Calculations on AsP (P3̄m1, trigonal) with HSE06+D3(BJ) yield a minimum optical phonon frequency ω_min at the Γ point (imaginary modes negative) of 52.75 cm-1.

Calculations on titanium(IV) oxide-B with DFT (LDA) yield a relative energy (anatase structure taken as zero) of 7.29 meV atom⁻¹.

Calculations on AlRhIrMg (F4̄3m, cubic) with MACE-MPA-0 (machine-learned potential) yield a shear modulus (VRH average) of 94.91 GPa, a VRH Young's modulus of 240.7 GPa, an elastic stiffness constant C11 of 289.6 GPa, an elastic stiffness constant C12 of 114.6 GPa, an elastic stiffness constant C44 of 100.2 GPa and an isotropic Poisson ratio (VRH) of 0.268.

Calculations on ZrHfCS (P6̄m2, hexagonal) with DFT-r2SCAN yield an E_form of -1.56 eV/atom.

With DFT-PBEsol, we obtain for MgSiO3 post-perovskite (Cmcm) (remark: without LO-TO splitting) a maximum zone-center phonon frequency (no LO-TO splitting) of 803 cm-1. When MgSiO3 (R-3) is measured, the highest zone-centre phonon is 802 cm⁻¹ (powder, 293 K, Raman spectroscopy).

Calculations on Fe₅Ge (C2/m, monoclinic) with DFT-HSE06 yield a calculated energy band gap of 0.00 eV.

Calculations on CuPd3Ni4 (R-3m) with MACE-MPA-0 (machine-learned potential) yield an E_form of 0.06 eV/atom.

With rVV10, we obtain for tetradymite Bi₂Te₂S (strained +3.6% in shear between [112̄0] and [0001]) a strain energy per atom of 2.631 meV atom⁻¹ and a shear stress of 0.694 GPa.

Calculations on Zn2STe (P3m1) (+3% uniaxial strain along [11-20]) with PBE0-1/3 yield an average volume per atom of 24.5 Å3/atom.

Calculations on LuK₃BrCl₅ (P1, triclinic) with HISS yield a calculated energy band gap of 6.77 eV.

With HISS, we obtain for Co₂TaMg (P4/mmm, tetragonal) (ε_biax = +0.8% in the (001) plane) (remark: doubtful) a strain energy per atom of 1.424 meV atom⁻¹ and an average in-plane normal stress (+ tensile, − compressive) of 1.931 GPa.

Calculations on RbMgInCl6 (P312) (on the lattice of RbMgBiCl6) with DFT-PBEsol yield a calculated energy band gap of 3.65 eV.

Calculations on RhNb (P4/mmm, tetragonal) with SevenNet-l3i5 (machine-learned potential) (remark: without LO-TO splitting) yield a maximum zone-center phonon frequency (no LO-TO splitting) of 163 cm-1.

With rVV10, we obtain for Ag₈TiZrSc₂ (I4/mmm, tetragonal) an electronic density of states near the Fermi level (within about 0.4 eV) of 0.487 states/eV per atom, a spin polarization P close to the Fermi level of 8.81 % and a max. atomic spin moment m_s of 0.651 Bohr magnetons.

Calculations on hexagonal dilithium peroxide (ε_biax = +1.6% in the (101̄0) plane) with DFT-PBEsol yield a minimum optical phonon frequency ω_min at the Γ point (imaginary modes negative) of 114.9 cm-1.

Calculations on B₂Cl₃I₃ (Pm, monoclinic) (at 1.5 GPa) with HSE06+D3 yield a cell length a of 6.337 Å, a b-axis length of 6.729 Å, a lattice constant c of 6.491 Å, a ρ of 3.464 g/cm^3, an average nearest-neighbor distance of 1.869 Å and a minimum first-shell distance around Cl of 1.722 Å.

Calculations on TlKI₂ (R3m, rhombohedral) with RS-DDH+SOC yield a calculated energy band gap of 4.08 eV.

With PET-OMAD-S (machine-learned potential), we obtain for HgNa₂SiSSe₃ (Cm, monoclinic) a shear modulus (VRH average) of 9.74 GPa, a VRH Young's modulus of 26.22 GPa, an isotropic Poisson ratio (VRH) of 0.345, a longitudinal sound speed in the polycrystalline material of 3.003 km/s, a transverse sound velocity v_t of the polycrystalline aggregate of 1.459 km/s and an elastic-constant Debye temperature T_D of 167.7 K.

With PBEsol+D3, we obtain for Al₂Ag₂Sr (I4/mmm, tetragonal) an electronic density of states near the Fermi level (within about 0.2 eV) of 0.484 states/eV per atom.

With PET-OMAD-S (machine-learned potential), we obtain for CuAg₂Pt₃ (P3̄m1, trigonal) a shear modulus (VRH average) of 59.54 GPa, a VRH Young's modulus of 161.5 GPa, an elastic stiffness constant C11 of 331.8 GPa, an elastic stiffness constant C12 of 145.8 GPa, an elastic stiffness constant C13 of 119.5 GPa and an elastic stiffness constant C33 of 267.7 GPa.

Calculations on FeLaF₆ (Fm3̄m, cubic) (+1.6% (110) biaxial strain, out-of-plane dimension fixed) with CAM-B3LYP yield a net magnetic moment μ of 0.62 μ_B/atom.

With DFT-r2SCAN, we obtain for In₄SSe₅ (C2/m, monoclinic) an average volume per atom of 25.7 Å3/atom.

Calculations on Al₂AgAu₂Sr (P3̄m1, trigonal) with DFT-r2SCAN yield a cell length a of 4.422 Å, a lattice constant c of 7.503 Å, a ρ of 8.410 g/cm^3 and an average nearest-neighbor distance of 2.750 Å.

With DFT-PBEsol, we obtain for La2AuAg3 (Pmm2) an electronic density of states near the Fermi level (within about 0.2 eV) of 0.840 states/eV per atom, a shear modulus (VRH average) of 20.30 GPa, a VRH Young's modulus of 55.43 GPa, an isotropic Poisson ratio (VRH) of 0.365, a longitudinal sound speed in the polycrystalline material of 3.179 km/s and a transverse sound velocity v_t of the polycrystalline aggregate of 1.465 km/s.

With DFT-r2SCAN, we obtain for Ir₂Zr₂La (I4/mmm, tetragonal) a minimum optical phonon frequency ω_min at the Γ point (imaginary modes negative) of 72.86 cm-1.

Calculations on BiLi₄K₂As (Pmm2, orthorhombic) with PET-OMat-S (machine-learned potential) yield an E_form of -0.52 eV/atom.

Calculations on LiNaCsP (R3m, rhombohedral) with PET-OMAD-S+D3(BJ) (machine-learned potential) yield a minimum optical phonon frequency ω_min at the Γ point (imaginary modes negative) of 72.04 cm-1.

With DFT-r2SCAN, we obtain for Al₂Zn₄Ba₂SiGe (Amm2, orthorhombic) (uniaxial strain ε = -2.25% along [001]) an average volume per atom of 21.6 Å3/atom.

With HISS, we obtain for TaNbV3Al (R3m) a calculated energy band gap of 0.00 eV.

Calculations on BaPbF₆ (barium hexafluoroplumbate(IV)) (R3̄m, rhombohedral) with DFT-PBEsol yield a minimum optical phonon frequency ω_min at the Γ point (imaginary modes negative) of -53.61 cm-1, a direction-averaged optical dielectric constant of 2.700, a zero-frequency electronic refractive index (directional average) of 1.643 and a signed birefringence (n_ε − n_ω) of 0.071.

Calculations on AuAgBeGeO₄ (I4̄, tetragonal) with PBEsol+D3 yield a calculated energy band gap of 0.00 eV.

With PET-MAD-S 1.6 (machine-learned potential), we obtain for Pd₂Co₂Sr₃BaN₂ (Fmmm, orthorhombic) (ε_biax = -0.5% in the (010) plane) an average volume per atom of 20.6 Å3/atom.